DFT results

Pb<sub>4</sub>ZnSe<sub>5</sub> (R-3m, No. 166) was studied in r2SCAN, where its computed bandgap energy equals 0.42 eV. ordered Si<sub>0.4</sub>Ge<sub>0.6</sub> (R3m, No. 160) was studied in r2SCAN, where its mean atomic volume equals 21.6 Å³/atom. Al<sub>4</sub>Ni<sub>2</sub>MoTi (Pmm2, No. 25) was studied in EAM (force field) (remark: doubtful: it relaxed to a cell whose proportions differ from the given one's by over 8%), where its mean atomic volume equals 15.9 Å³/atom. Within PBEsol, rock-salt tin(II) sulfide (external pressure of 4.5 GPa) is found to have a mean atomic volume of 22.2 Å³/atom. Measurements on SnS (Fm-3m) at ambient pressure find a volume of 24.39 Å³/atom (diffraction). Within vdW-DF2, Pd<sub>2</sub>Ta<sub>2</sub>GeSi (Pmc2<sub>1</sub>, No. 26) is found to have a DOS near E<sub>F</sub> (about ±0.4 eV) of 0.567 states/eV per atom. TiMnGaC (P-6m2) was studied in PBEsol+DMFT, where its maximum dynamically screened moment of a d shell in the paramagnetic state equals 0.808 Bohr magnetons, its largest instantaneous d-shell moment m<sub>inst</sub> equals 2.068 Bohr magnetons and its QP mass enhancement equals 1.774. Within MGGAC, Al<sub>5</sub>Cu<sub>2</sub>Ag<sub>2</sub>Rh (Cm, No. 8) is found to have a DOS near E<sub>F</sub> (about ±0.2 eV) of 0.262 states/eV per atom. Within PBEsol, Ni<sub>3</sub>Co<sub>3</sub>Ru (R3m, No. 160) (under biaxial strain of +2.25% in the (0001) plane) is found to have a mean atomic volume of 11.3 Å³/atom. Within LDA, rock-salt mercuric sulfide (Fm-3m, No. 225) is found to have a compression modulus of 92 GPa. In the lab, HgS (phase not stated) shows a bulk modulus of 68.6 GPa. Within PBEsol, BaSbAs (P2<sub>1</sub>/m, No. 11) (+1% strain applied along the [001] axis) is found to have an elastic strain energy of 0.423 meV per atom and a σ<sub>uniaxial</sub> (tensile > 0) of 0.462 GPa. Al<sub>4</sub>GaN<sub>2</sub>P<sub>3</sub> (I-4m2, No. 119) (uniaxial [001] strain of +1%, laterally clamped) was studied in LAK, where its computed bandgap energy equals 0.51 eV. Within r²SCAN0, Ag<sub>5</sub>Se<sub>2</sub>Cl (C2/m, No. 12) (under biaxial strain of +2.4% in the (001) plane) is found to have a computed min. direct gap of 3.094 eV. Within HSE12s, NiCoZr<sub>2</sub>Si<sub>2</sub> (C2/m, No. 12) (+0.75% strain applied along the [100] axis) is found to have a mean atomic volume of 14.6 Å³/atom. Within r2SCAN, Al<sub>2</sub>Sr<sub>3</sub>Ge<sub>2</sub> (Immm, No. 71) (under biaxial strain of -0.75% in the (100) plane) is found to have a computed bandgap energy of 0.00 eV. Within r2SCAN, CuUAs<sub>2</sub> (P4/nmm, No. 129) (under biaxial strain of +1% in the (001) plane) (remark: doubtful: differences from other cells or methods may come from unequal k-meshes, smearings or other settings) is found to have a largest local spin magnetic moment μ<sub>spin</sub> of 2.244 Bohr magnetons. Within r2SCAN, Ag<sub>2</sub>Au<sub>6</sub>CaSr<sub>3</sub> (F222, No. 22) is found to have a DOS near E<sub>F</sub> (about ±0.4 eV) of 0.337 states/eV per atom.